formula	space group	case	theory	remark	result	experiment
triclinic MnIn2S2Se2	P1, #1	-	DFT (PBEsol)	-	bulk elastic modulus 30 GPa	-
hexagonal NaSnAs	P6_3mc, #186	-	PBEsol+D3(BJ)	-	volume per atom 25.8 A^3/atom	-
cubic Mn6AlGaN2	Fm-3m, #225	-	DFT (PBEsol)	-	net spin moment 0.57 Bohr magnetons per atom	-
orthorhombic Fe2InB2	Cmmm, #65	-	hybrid DFT (HSE06)	-	density of electronic states g(E) within roughly 0.4 eV on either side of the Fermi level 0.218 states/eV per atom; largest single-site spin moment (m_max) 2.160 Bohr magnetons	-
tetragonal BaAu2Ga2	I4/mmm, #139	+2.25% strain applied along the [001] axis	HSE12	-	volume per atom 23.7 A^3/atom	-
trigonal Be6S5O	P31m, #157	(0001) biaxial strain, ε∥ = +1.6%, ε⊥ = 0	HSE06+BSE	-	n(589 nm) with excitonic effects 2.417	-
tetragonal ScGa2AlN4	P-42m, #111	-	PBEsol on HSE06 bands + SOC	-	orientation-averaged electron mobility at 300 K 964.7 cm²/Vs; electron mobility perpendicular to the c axis at 300 K 1017 cm²/Vs; electron mobility along the c axis at 300 K 860.0 cm²/Vs; average electron mobility μe parallel to the strain plane at 300 K 938.5 cm²/Vs; μe at 300 K (⊥ strained plane) 1017 cm²/Vs	-
rhombohedral CaMgTe2	R-3m, #166	-	WC	-	computed minimum vertical band gap 2.201 eV	-
AgH4MoNSe4	I-4	on the lattice of AgH4MoNS4	PET-OMAD-S+D3(BJ) (machine-learned potential)	without LO-TO splitting	maximum zone-center phonon frequency (no LO-TO splitting) 3188 1/cm	-
Al2S3	I41md	-	PET-OMat-S+D3(BJ) (machine-learned potential)	-	highest Gamma-point phonon wavenumber of the calculated cell 536.3 1/cm	-
hexagonal SrLi2Al3	P6/mmm, #191	-	hybrid DFT (HSE06)	-	lowest optical-branch frequency at the BZ center (negative for an imaginary mode) 112.0 1/cm	-
tetragonal Sr2PtAu	P4/mmm, #123	-	WC	-	E_form -0.71 eV per atom	-
HfTiZr2S2Se6	P1	-	rVV10	-	E_form -1.33 eV per atom	-
rhombohedral LiH	R3m, #160	-3% (0001) biaxial strain	DFT (r2SCAN)	-	volume per atom 7.7 A^3/atom	unstrained LiH (Fm-3m): volume 8.16 Å³/atom (diffraction)
tetragonal LaIrSb	I4_1md, #109	-	DFT (r2SCAN)	-	density of electronic states g(E) within roughly 0.2 eV on either side of the Fermi level 0.445 states/eV per atom; polarization-averaged intraband plasma energy 2.720 eV; intraband plasma energy for polarisation parallel to the basal plane 2.994 eV; Drude plasma frequency for light polarized along c 2.067 eV; ρ0λ averaged over transport directions 27.74 10⁻¹⁶ Ω m²; basal-plane ρλ 23.84 10⁻¹⁶ Ω m²	-
hexagonal Zr4InAl	P-6m2, #187	-	DFT-LDA	-	E_form -0.35 eV per atom	-
monoclinic RuGe2	C2/m, #12	-1% strain applied along the [100] axis	PET-MAD-S 1.6 (machine-learned potential)	-	lowest optical-branch frequency at the BZ center (negative for an imaginary mode) 104.5 1/cm	-
tetragonal Cu2ZnI4	P-42m, #111	-	DFT-LDA	-	bulk elastic modulus 33 GPa	-
TiAu2	I4/mmm	-1.2% biaxial strain in the (100) plane	PBEsol+DMFT	-	computed E_gap 0.00 eV	-
monoclinic Mg3ZnO4	C2/m, #12	+1.5% (100) biaxial strain	DFT (PBEsol)	without LO-TO splitting	maximum zone-center phonon frequency (no LO-TO splitting) 534 1/cm	-
Mg5ZnS2Te4	Cm	-	hybrid DFT (HSE06)	-	crystallographic density Dx 3.644 g/cm^3; mean distance to the closest neighbouring atom 2.546 Å; a-axis length 7.474 Å; lattice parameter b 13.15 Å; lattice parameter c 7.474 Å; β (conventional cell) 109.2 degrees	-
orthorhombic FrK4Br5	Immm, #71	+2.4% strain applied along the [010] axis	DFT (PBEsol)	-	volume per atom 39.0 A^3/atom	-
trigonal VTiSn2C4	P3m1, #156	at the lattice parameters of HfTiSn2C4	optPBE-vdW	-	density of electronic states g(E) within roughly 0.2 eV on either side of the Fermi level 0.442 states/eV per atom	-
hexagonal Ta3ZrC4	P-6m2, #187	-	DFT (r2SCAN)	-	density of electronic states g(E) within roughly 0.2 eV on either side of the Fermi level 0.389 states/eV per atom	-
In7N2P5	R3m	-	OFR2	-	computed E_gap 0.00 eV	-
4H-Ag	P6_3/mmc, #194	+2.4% strain applied along the [11-20] axis	HISS	-	volume per atom 17.9 A^3/atom	unstrained Ag (P63/mmc): volume 18.04 Å³/atom (diffraction)
CdHg6Te7	R3m	on the lattice of MgHg6Te7	HISS	-	computed minimum vertical band gap 0.417 eV	-
tetragonal W2CuPt	P4/mmm, #123	-	SOGGA	-	lowest optical-branch frequency at the BZ center (negative for an imaginary mode) 111.0 1/cm	-
Mn5Mo	C2/m	-	PET-OMat-S (machine-learned potential)	-	volume per atom 12.0 A^3/atom	-
rhombohedral Zn7SeTe6	R3m, #160	-	DFT (PBEsol)	-	E_form -0.43 eV per atom	-
cubic LaZnCu4	F-43m, #216	-	hybrid DFT (HSE06)	without LO-TO splitting	maximum zone-center phonon frequency (no LO-TO splitting) 232 1/cm	-
tetragonal SrTiO3	-	[110], [001] shear strain component = +2.4%	DFT (PBEsol)	-	strain energy Es 2.036 meV/atom; τ_shear 2.451 GPa	-